DFT results

the (100) ordered Zr₀.₅Ti₀.₅O₂ surface in Pmn2₁ (t_film = 3.9 Å) was studied in DFT-PBEsol, where its theoretical smallest direct gap equals 4.237 eV. As measured, bulk Zr0.5Ti0.5O2 (alloy, Pbcn) has a band gap of 3.65 eV (diffuse reflectance at room temperature).

Within DFT-HSE06, a sheet of SnSb₂Te₄ in R3̄m (thickness 1 layer) is found to have a theoretical smallest direct gap of 0.967 eV.

The (010) surface of LaAsTe in Pnma (8.3 Å film) was studied in HSE06@PBE, where its theoretical smallest direct gap equals 1.342 eV.

Within r2SCAN+D3(BJ), the (001) beta-cesium chloride surface (t_film = 3.5 Å) is found to have a theoretical smallest direct gap of 5.237 eV. In experiments on bulk CsCl (Pm-3m), the band gap is 8.2 eV.

Within HSE06@PBE, monoclinic GaAlO₃ in C2/m is found to have a theoretical smallest direct gap of 5.133 eV. In experiments on GaAlO3 (alloy, R-3c), the band gap is 6.45 eV (film, XPS energy-loss onset).

Within HSE06@PBE, the (112̄0) Rb₄IrAuC₄ surface in P3̄m1 (t_film = 5.5 Å) (remark: doubtful: the k-mesh, or the interpolation on it, may be too coarse) is found to have a theoretical smallest direct gap of 0.853 eV.

Within DFT-PBEsol, the (001) orthorhombic barium cerate surface in Pnma (t_film = 12.4 Å) is found to have a theoretical smallest direct gap of 2.083 eV. Experiment gives bulk BaCeO3 (Pnma) an optical gap of 3.1 eV (powder, onset of absorption edge, air-annealed, optical transmission).

Within DFT (LDA), a sheet of Sn₃SSe₅ in Cm (2 layers thick) is found to have a theoretical smallest direct gap of 0.608 eV. Experimentally, bulk Sn3SSe5 (alloy, P-3m1) has an optical gap of 1.41 eV (300 K, piezoreflectance).

the (112̄0) ordered GaP₀.₆As₀.₄ surface in R3m (t_film = 5.9 Å) was studied in HSE03, where its theoretical smallest direct gap equals 1.075 eV. In the lab, GaP0.6As0.4 (alloy, F-43m) shows a smallest direct gap of 2.16 eV (polycrystal, 1e+17 carriers per cm³, 300 K, electroreflectance).

The (110) surface of AgAlTe2 in I-42d (13.2 Å film) was studied in HSE06@PBE, where its theoretical smallest direct gap equals 2.328 eV. Experimentally, bulk AgAlTe2 (chalcopyrite, I-42d) has a band gap of 2.27 eV (direct).

Within DFT-HSE06, the (112̄0) MgZn₂Se₃ surface in P3m1 (t_film = 4.1 Å) is found to have a theoretical smallest direct gap of 3.511 eV.

Within PBE+D3(BJ), the (010) surface of GaB2N2As in Cm (9.1 Å film) (remark: doubtful: the cells may differ in a second way, such as a distortion that only some of them made, so their differences needn't come from the stated change) is found to have a theoretical smallest direct gap of 1.359 eV.

The (11-20) surface of InAlO3 in R3m (8.1 Å film) was studied in DFT-PBEsol, where its theoretical smallest direct gap equals 1.586 eV.

Within DFT-PBEsol, the (100) Sr₂TiSnO₆ surface in I4/m (t_film = 8.4 Å) is found to have a theoretical smallest direct gap of 2.535 eV.

Within HSE06@PBE, the (110) surface of MgTe in F-43m (4.6 Å film) is found to have a theoretical smallest direct gap of 3.627 eV. In experiments on bulk MgTe (F-43m), the band gap is 3.6 eV.

Within DFT (LDA), Ga₂Al₃AsSb₄ in Imm2 is found to have a theoretical smallest direct gap of 0.389 eV.